According to DFT-PBEsol, BaSbO3 in #148 (-1.5% biaxial strain in the (11-20) plane) (remark: without LO-TO splitting) has a top zone-centre optical mode of 580 cm-1. In experiments on unstrained BaSbO3 (breathing-distorted cubic perovskite, Fm-3m), the highest zone-centre phonon is 672 cm⁻¹ (powder, Raman scattering). According to DFT-r2SCAN, CaTlSbBr6 in #149 (remark: doubtful) has an electron effective mass m* of 1.12 m₀. At the PBEsol+SOC level, HfCu3S4 in P-43m shows a density of states within about 0.2 eV of the Fermi energy of 1.014 states/eV per atom. At the DFT-PBEsol level, CaRh2O6 in P-31m shows a net magnetization of 0.2 μB/atom.